Q: What does r2SCAN give for Th2CN(110) (No. 123)?
A: The surface energy per unit area is 1.0 J/m2.

Q: What does r2SCAN give for Rh3Y7 (No. 186)?
A: The formation energy per atom is -0.6 eV per atom.

Task: estimate the r2SCAN result for B2 SrO.
Answer: atomic volume 15 Å^3/atom
Measurements on SrO (Fm-3m) find a volume of 17.19 Å³/atom (298 K, diffraction).

Task: estimate the r2SCAN result for the (10-1) surface of Zr2CoP (P21/m).
Answer: surface energy per unit area 1.6 J/m2

Task: estimate the r2SCAN+rVV10 result for Ga2Y (No. 191).
Answer: shear modulus 66 GPa and E-modulus 156 GPa

Q: What does optB88-vdW give for Sb4SeS2 (No. 166)?
A: The calculated density is 5.42 g/cm³, the decomposition energy (negative if stable) is 43 meV/atom and the D(E_F) is 0.04 per eV per atom.

Task: estimate the RPBE result for the (110) surface of VFe4Co (P4/mmm).
Answer: E_ad of H using RPBE -0.59 eV, E_ad of S using RPBE -2.67 eV and hydrogen adsorption energy minus sulfur adsorption energy calculated with the RPBE functional 2.08 eV

Q: What does r2SCAN give for LaZnGe (P63/mmc)?
A: The formation energy per atom is -0.8 eV per atom.

Q: What does r2SCAN give for Ni2Co2MgY(110) (No. 44)?
A: The vacuum work function is 4.0 eV.

Q: What does LDA give for Bi3TeS6 (P21/m)?
A: The shear modulus is 18 GPa and the E-modulus is 47 GPa.

Task: estimate the r2SCANh result for In7Sc24LaS48 (No. 146).
Answer: calculated E_gap 2.4 eV

Task: estimate the HSE06 result for Li8Te2O9 (No. 2).
Answer: calculated E_gap 4.6 eV

Task: estimate the r2SCAN result for AlCu3Ti (No. 166).
Answer: maximum magnetic moment on an individual atom 0.66 μ_B, J_s 0.20 T, magnitude of the spin polarization at the Fermi level 13 % and energy of the lowest non-ferromagnetic order relative to the ferromagnetic state 6 meV per magnetic atom

Task: estimate the r2SCAN result for Tm2Si9B36C (No. 8).
Answer: formation energy per atom -0.2 eV per atom

Task: estimate the r2SCAN result for YCoGa (Pnma).
Answer: particle elongation (Gibbs–Wulff construction) 1.21, flatness of the Wulff polyhedron 1, surface area fraction of the dominant form on the equilibrium crystal shape 41 %, surface energy weighted by Wulff facet area fractions 1.32 J/m2, energy of formation of a 5 nm nanocrystal -0.262 eV per atom and sphericity Ψ of the equilibrium particle shape 0.92

Q: What does r2SCAN+rVV10 give for GeSiTe3 (P-1)?
A: The formation energy per atom is 0.0 eV per atom.

Task: estimate the HSE06 result for CoBa2Ge2O7 (No. 113).
Answer: calculated minimum direct band gap 3.78 eV, calculated density 4.99 g/cm³ and decomposition energy (negative if stable) -18 meV/atom

Task: estimate the r2SCAN result for the (0001) surface of YCu3S3 (R-3).
Answer: ionisation energy 4.4 eV

Q: What does the study of a defect (r2SCAN, against HSE06's band edges) give for a Kr interstitial in Al2AsP (No. 115)?
A: The E_form (mid-gap Fermi level, growth conditions favoring the defect) is 6.65 eV and the ΔE_f of the interstitial (E_F at mid-gap, μ of the pure element) is 6.65 eV.

Task: estimate the r2SCAN result for Al2Sr3O6 (No. 167).
Answer: calculated density 4.06 g/cm³, decomposition energy (negative if stable) 18 meV/atom and cohesive energy 5.89 eV per atom

Task: estimate the r2SCAN+rVV10 result for ZrHfC2 (No. 123).
Answer: particle elongation (Gibbs–Wulff construction) 1.01, flatness of the Wulff polyhedron 1, surface energy weighted by Wulff facet area fractions 2.06 J/m2, energy of formation of a 5 nm nanocrystal -0.830 eV per atom and sphericity Ψ of the equilibrium particle shape 0.81

Task: estimate the r2SCAN+rVV10 result for beta-PbTeO3.
Answer: atomic volume 17 Å^3/atom
Experiment gives PbTeO3 (C2/c) a volume of 17.46 Å³/atom (295 K, diffraction).

Q: What does r2SCAN give for scheelite-type MoEuO4?
A: The bulk elastic modulus is 81 GPa.

Task: estimate the r2SCAN result for CuGe53 (No. 216).
Answer: calculated E_gap 0.0 eV

Task: estimate the PBEsol+U+V (U and V by linear response) result for CaNiVO9P2 (No. 62) (element: V).
Answer: energy gap at the PBEsol+U+V level 3.60 eV

Task: estimate the r2SCAN result for SbO5As (No. 19).
Answer: atomic volume 14 Å^3/atom
As measured, it has a volume of 14.04 Å³/atom (diffraction).

Q: What does the study of a defect (r2SCAN, against HSE06's band edges) give for a Li interstitial in Hg2CuBSe4 (No. 82)?
A: The E_form (mid-gap Fermi level, growth conditions favoring the defect) is 0.68 eV and the ΔE_f of the interstitial (E_F at mid-gap, μ of the pure element) is -1.45 eV.

Q: What does RPBE give for SnPd5Se2(001) (No. 139)?
A: The E_ad of O using RPBE is 2.59 eV, the OH adsorption energy (RPBE) is 1.63 eV and the ΔE_O* − ΔE_OH* from RPBE is 0.96 eV.

Q: What does r2SCAN+rVV10 give for YAgTe2 (P3m1)?
A: The calculated density is 5.99 g/cm³ and the cohesive energy is 4.18 eV per atom.
As measured, it has a density of 6.6 g/cm³ (trigonal, CuScS2 type, X-ray).

Task: estimate the r2SCAN+U result for Rb2SrV4O12 (P4/nbm).
Answer: formation energy per atom -2.6 eV per atom

Q: What does r2SCAN give for Ni21Nb2B6 (No. 225) (nonmagnetic calculation)?
A: The atomic volume is 10 Å^3/atom.

Q: What does r2SCAN give for PbSb2O6-type CaSb2O6 (P-31m)?
A: The calculated density is 5.23 g/cm³, the decomposition energy (negative if stable) is -78 meV/atom and the cohesive energy is 4.76 eV per atom.